Simulation summary

Zr3GeC (space group Cmcm, orthorhombic) by r2SCAN => calculated energy band gap 0.0 eV
AgIn3As2Se2 (space group P-4m2, tetragonal), start: HSE06 by GW (G0W0 from HSE06) => calculated energy band gap 0.6 eV
VMo2C2 (space group R-3m, rhombohedral) by r2SCAN => calculated energy band gap 0.0 eV
Tl5Ag3(P2S6)2 (space group C2/c, monoclinic) by DD-r2SCANH with spin-orbit coupling => calculated energy band gap 2.7 eV
Bi3GeS6 (space group R-3, rhombohedral) by r2SCAN+rVV10 => calculated energy band gap 0.2 eV
HfMnAs (space group Pnma, orthorhombic) by r2SCAN => calculated energy band gap 0.0 eV
Sr2Ag2ZrS5 (space group C2/m, monoclinic) by HSE06 with spin-orbit coupling => calculated energy band gap 1.1 eV
Pb4SnTe5 (space group R-3m) by r2SCAN+rVV10 => calculated energy band gap 0.8 eV [measured: Pb0.8Sn0.2Te (alloy, Fm-3m): band gap = 0.21 eV (300 K, p-type, near-surface region, from extrapolation of capacitance curve, electrolyte capacitance-voltage)]
GdNi2Zn3 (space group P6/mmm, hexagonal) by r2SCAN => calculated energy band gap 0.0 eV
Hf7SiO16 (space group P1, triclinic) by r2SCAN => calculated energy band gap 5.0 eV
Ni2PdSe2 (space group I4/mmm, tetragonal) by r2SCAN => calculated energy band gap 0.0 eV
Tm2Rh3Ge5 (space group C2/c) by r2SCAN (remark: 4f levels left out) => calculated energy band gap 0.0 eV
Zn2GeO4 (space group P4_122, tetragonal) by TASK => calculated energy band gap 3.4 eV [measured: Zn2GeO4 (R-3): band gap = 4.68 eV]
ScInO (space group R-3m, rhombohedral) by vdW-DF3-opt2 => calculated energy band gap 0.0 eV
stillwellite-type SrBPO5 by HSE06 => calculated energy band gap 7.5 eV
BiS2 (space group C2/m, monoclinic) by HSE06+D3 => calculated energy band gap 1.6 eV [measured: band gap = 1.1 eV (monoclinic high-pressure phase, powder, UV-Vis-NIR spectroscopy)]
Ra3MoN4 (space group Pbca, orthorhombic) by HSE06 => calculated energy band gap 2.6 eV
ScInS3 (space group P2_1/m, monoclinic) by r2SCAN+rVV10 => calculated energy band gap 1.4 eV
RaPd2Sb (space group Pnma, orthorhombic) by r2SCAN => calculated energy band gap 0.0 eV
Sr3GaN3 (space group P6_3/m, hexagonal) by HSE06 => calculated energy band gap 1.4 eV
Pt(CH5N)2(C5H6ON3)2·4H2O (space group P-1, triclinic) by HSE06 => calculated energy band gap 3.6 eV
NiAu(CN)4 (space group Cmcm) by HSE06 => calculated energy band gap 2.6 eV
CsSc(SeO3)2 (space group Pnma, orthorhombic) by HSE06 => calculated energy band gap 5.8 eV [measured: optical gap = 5.2 eV (298 K, UV-vis diffuse reflectance)]
AgCuCdSiS4 (space group Pc, monoclinic) by HSE06 => calculated energy band gap 2.5 eV